| Formula | Space group | Case | experiment | Functional | Remark | Result |
|---|---|---|---|---|---|---|
| HfVCS | P-6m2 | - | - | r²SCAN | - | enthalpy of formation -1.16 eV atom⁻¹ |
| Ba3Ga2O6 | I4/mmm | - | - | MACE-MPA-0 (machine-learned potential) | - | elastic constant C44 41.93 GPa; ν_VRH 0.303; longitudinal acoustic velocity (polycrystalline average) 5.013 km s⁻¹; speed of sound (shear waves, polycrystal) 2.663 km s⁻¹; Debye temperature Θ_D from the average sound velocity 351.1 K |
| cobalt mononitride | F-43m, No. 216 | - | - | GGA-PBEsol | - | atomic volume 9.2 Å³/atom |
| Nb3Cr | Immm | - | - | GGA-PBEsol | - | atomic volume 16.0 Å³/atom |
| La2MnCoSi6 | Amm2, No. 38 | biaxially strained by -1.5% in the (001) plane | - | r²SCAN | without LO-TO splitting | highest optical phonon frequency at Γ 392 cm-1 |
| CdHf3N4 | Pm-3m, No. 221 | - | - | HSE | - | DOS near E_F (about ±0.2 eV) 0.128 states/eV per atom |
| Mn4SSeTe2 | R3m, No. 160 | same cell size and shape as Zn4SSeTe2 | - | LDA | - | magnetic moment 2.19 μB per atom |
| LaZnPO | R-3m | -1.5% uniaxial strain along [11-20] | - | HSE | without LO-TO splitting | highest optical phonon frequency at Γ 424 cm-1 |
| ScTlSnBr6 | P312, No. 149 | +0.75% [1-100] uniaxial strain | - | GGA-PBEsol | - | strain-induced change in total energy 0.067 meV atom⁻¹; tension-positive uniaxial stress 0.084 GPa |
| CaRh3GaGe | P-6m2, No. 187 | - | - | LDA (VWN) | - | DOS near E_F (about ±0.2 eV) 0.464 states/eV per atom |
| GaAlSb2 | P2/m | - | - | mBJ | - | hole effective mass (harmonic mean over directions) 0.232 m_0 |
| NaIrF6 | R-3 | +3% uniaxial strain along [1-100], other dimensions held | - | r²SCAN | - | magnetic moment 0.25 μB per atom |
| alpha-Ga2O3 | R-3c | +4.5% uniaxial strain along [1-100] | Ga2O3 (R-3c): refractive index 2.01 (film, 269 nm, at 633 nm, spectroscopic ellipsometry); unstrained Ga2O3 (α, corundum, R-3c): electronic permittivity 3.69 | GGA-PBEsol | - | lowest optical-branch frequency at the BZ center (negative for an imaginary mode) 139.4 cm-1; mean clamped-ion dielectric constant 4.544; static refractive index n(0) averaged over directions 2.132 |
| ordered In0.5Al0.5N | P3m1, No. 156 | - | - | PET-MAD-S 1.6 (machine-learned potential) | - | atomic volume 12.9 Å³/atom |
| WV2TaC4 | Pmm2, No. 25 | - | - | GGA-PBEsol | - | DOS near E_F (about ±0.2 eV) 0.464 states/eV per atom; shear modulus (VRH average) 223.1 GPa; Hill Young's modulus E_H 548.9 GPa; ν_VRH 0.230; longitudinal acoustic velocity (polycrystalline average) 7.617 km s⁻¹; speed of sound (shear waves, polycrystal) 4.509 km s⁻¹ |
| Zr2TiAu | P4/mmm, No. 123 | - | - | LDA | - | DOS near E_F (about ±0.2 eV) 0.818 states/eV per atom; average Fermi velocity 2.692 10⁵ m/s |